Computed values

As measured, UB4 (P4/mbm) has a formation enthalpy of -245.7 kJ/mol, or -0.5093 eV/atom (298 K).
Q: What does r²SCAN, corrected for spin-orbit coupling give for UB4 (P4/mbm)?
A: The ΔEf is -0.6 eV atom⁻¹.

Q: What does r2SCAN meta-GGA give for RhSn2 (I4/mcm)?
A: The ΔEf is -0.4 eV atom⁻¹.

Measurements on NaVO3 (C2/c) find a formation enthalpy of -1145 kJ/mol (monoclinic, 298 K).
Task: estimate the BEEF-vdW, with its ensemble's spread result for α-NaVO3.
Answer: ΔEf -2.4 eV atom⁻¹

Q: What does vdW-DF2 give for ZrSiS (P4/nmm)?
A: The elastic tensor component C33 is 131 GPa, the elastic tensor component C44 is 73.4 GPa and the elastic tensor component C66 is 96.0 GPa.

Q: What does HSE06, corrected for spin-orbit coupling give for Ba3Bi2TeO9 (P-3c1)?
A: The calculated band gap Eg is 2.2 eV.

Task: estimate the vdW-DF2 result for SrIn2As2 (P63/mmc).
Answer: bulk modulus 33 GPa

Experimentally, Ca3WO6 (P21/c) has a volume of 12.91 Å³/atom (diffraction).
Q: What does DFT (PBEsol) give for Ca3WO6 (P2_1/c, no. 14)?
A: The average volume per atom is 13 A^3/atom.

Q: What does r²SCANh give for pyrite-type RhSe2 (Pa-3)?
A: The spin moment at the Rh site is 0.68 μB.